DFT results

Q: What does r2SCAN+D3(BJ) give for C6H15Cl3CuN2O in No. 33 (at 1.5 GPa)?
A: The maximum local spin moment is 0.629 μ_B.

Task: estimate the PBEsol result for CmCl3 in No. 176 (+2.4% shear strain between [11-20] and [1-100]).
Answer: maximum local spin moment 6.672 μ_B, elastic strain energy 0.769 meV atom⁻¹ and shear stress 0.427 GPa

Q: What does HSEsol give for PuS in No. 194 (started as NiAs type)?
A: The maximum local spin moment is 5.459 μ_B.

Q: What does LDA give for Pt3Co in No. 129 (remark: doubtful)?
A: The maximum local spin moment is 1.758 μ_B.
Experiment gives Pt3Co (L1_2 ordered, Pm-3m) an ordered moment of 1.64 μB (for Co, bulk, chemically ordered, polarized neutron scattering).

Q: What does HSE06 give for FeMgCl6 in No. 148 (spins alternating (10-11) planes)?
A: The maximum local spin moment is 2.278 μ_B.

Q: What does HSEsol give for Hg3MnSe4 in No. 215 (+1% biaxial strain in the (111) plane)?
A: The maximum local spin moment is 4.438 μ_B.

Q: What does AK13 give for NiUBa2O6 in No. 225?
A: The maximum local spin moment is 1.599 μ_B.

Q: What does PBEsol give for MnK2GeF6 in No. 148 (spins 120° spiral)?
A: The maximum local spin moment is 4.499 μ_B and the E − E(FM start) is -5.133 meV per Mn atom.

Task: estimate the rev-vdW-DF2+SOC result for C10H10FeN4O10 in No. 2.
Answer: maximum local spin moment 3.597 μ_B and maximum on-site orbital magnetic moment (absolute value) 0.199 μ_B

Task: estimate the HSE06 result for Ca2CuWO6 in C2/m (on the lattice of Sr2CuWO6).
Answer: maximum local spin moment 0.762 μ_B

Q: What does PBEsol give for PuAl3 in Pm-3m (+4.5% biaxial strain in the (001) plane) (remark: doubtful: the result may have an error that comes from the set-up or the analysis)?
A: The maximum local spin moment is 4.897 μ_B.

Q: What does HSE03 give for ordered MnIn0.5Al0.5 in No. 123 (remark: doubtful: the cells may differ in a second way, such as a distortion that only some of them made, so their differences needn't come from the stated change)?
A: The maximum local spin moment is 3.681 μ_B.

Task: estimate the PBEsol+U result for MnMg7O8 in No. 123.
Answer: maximum local spin moment 4.432 μ_B

Task: estimate the MVS result for Mn6Zr2B in No. 225 (spins parallel).
Answer: maximum local spin moment 2.836 μ_B

Q: What does r2SCAN give for MnTiF6 in P-1 (-3% biaxial strain in the (010) plane, other dimensions held)?
A: The maximum local spin moment is 4.359 μ_B, the elastic strain energy is 6.249 meV atom⁻¹ and the direction-averaged in-plane stress σip (positive for tension) is -2.659 GPa.

Task: estimate the rMS-RPBEl result for Mn2Na3SbO6 in No. 12.
Answer: maximum local spin moment 4.497 μ_B

Task: estimate the PBEsol result for MnLa2CdO6 in No. 146 (R3 order with 43% unlike pairs).
Answer: maximum local spin moment 2.524 μ_B and energy difference ΔE with respect to the R-3 ordered configuration 72.92 meV atom⁻¹

Q: What does r2SCAN give for BaSrLuFeO6 in F-43m?
A: The maximum local spin moment is 2.558 μ_B.

Task: estimate the PBE+U result for Al8Fe4Gd in No. 139.
Answer: maximum local spin moment 6.960 μ_B

Task: estimate the PBEsol+SOC result for GdKTe4 in No. 125.
Answer: maximum local spin moment 6.708 μ_B and maximum on-site orbital magnetic moment (absolute value) 0.124 μ_B

Task: estimate the HSE06 result for Ta2WVTe8 in P3m1 (+1.6% biaxial strain in the (0001) plane).
Answer: maximum local spin moment 1.525 μ_B

Q: What does r2SCAN give for Sr2MnWO6 in P21/c (+1.6% biaxial strain in the (100) plane) (remark: not the ground state)?
A: The maximum local spin moment is 4.342 μ_B, the elastic strain energy is 4.885 meV atom⁻¹ and the direction-averaged in-plane stress σip (positive for tension) is 3.764 GPa.
When unstrained Sr2MnWO6 (P21/c) is measured, the ordered moment is 4.54 μB (for Mn, 2.4 K, neutron powder diffraction).

Task: estimate the r2SCAN result for Co2CaBa3O8 in No. 164 (remark: not the ground state).
Answer: maximum local spin moment 3.127 μ_B

Task: estimate the v2-sregTM result for CrLi2RbO4 in No. 121 (spins alternating (101) planes).
Answer: maximum local spin moment 0.886 μ_B